We ran optB88-vdW on kalsilite (KAlSiO₄) (space group P6₃) (-3% biaxial strain in the (11-20) plane) (remark: doubtful) and found that its hole effective mass (harmonic mean over directions) is 2.054 m0.
When Na₃F₂Cl (space group C2/m) is calculated with DFT-r2SCAN (remark: doubtful), the hole effective mass (harmonic mean over directions) is 4.691 m0.
We ran mBJ on SnMgSiGeN4 (space group Cm) (remark: doubtful) and found that its hole effective mass (harmonic mean over directions) is 0.726 m0.
When Ag₂ZnSiSe₄ (space group I4̄) (+1% uniaxial strain along [100]) is calculated with DFT-PBE (remark: doubtful), the hole effective mass (harmonic mean over directions) is 0.281 m0.
When ordered CdS₀.₂Te₀.₈ (space group R3m) (+1.6% uniaxial strain along [11-20]) is calculated with DFT-PBEsol (remark: doubtful: the gap is so narrow that the bands may be inverted), the hole effective mass (harmonic mean over directions) is 0.112 m0.
Experiment gives unstrained InCrO3 (Pnma) an ordered moment of 2.5 μB (for Cr, 1.5 K, neutron powder diffraction). When InCrO3 (space group Pna21) (+2.4% biaxial strain in the (100) plane, other dimensions held) is calculated with DFT-PBE, the hole effective mass (harmonic mean over directions) is 2.606 m0, the highest spin moment of any atom is 2.840 Bohr magnetons, the strain energy per atom is 13.94 meV atom⁻¹ and the average in-plane stress (tensile positive) is 8.639 GPa.
We ran LAK on ordered W₀.₅Mo₀.₅SeTe (space group P6̄m2) (+1.5% uniaxial strain along [1-100]) and found that its hole effective mass (harmonic mean over directions) is 0.999 m0.
When ordered In₀.₅Al₀.₅Sb (space group P4̄m2) is calculated with revPBE, the hole effective mass (harmonic mean over directions) is 0.094 m0.
When InBPSb (space group R3m) is calculated with DFT-PBEsol, the hole effective mass (harmonic mean over directions) is 0.152 m0, the Voigt–Reuss–Hill shear modulus is 46.37 GPa, the VRH Young's modulus is 115.8 GPa, the elastic stiffness constant C11 is 141.8 GPa and the elastic stiffness constant C12 is 41.28 GPa.
When GeBi3SbTe7 (space group P3m1) (at 2 GPa) is calculated with GLLB-SC, the hole effective mass (harmonic mean over directions) is 0.051 m0.
When ordered Hf₀.₅Zr₀.₅O₂ (space group Pc) (-0.5% biaxial strain in the (001) plane) is calculated with DFT-r2SCAN, the hole effective mass (harmonic mean over directions) is 1.930 m0, the strain energy per atom is 0.945 meV atom⁻¹ and the average in-plane stress (tensile positive) is -2.400 GPa.
When β-NaS (space group P6₃/mmc) (+1% biaxial strain in the (0001) plane) is calculated with DFT-r2SCAN (remark: doubtful), the hole effective mass (harmonic mean over directions) is 1.036 m0.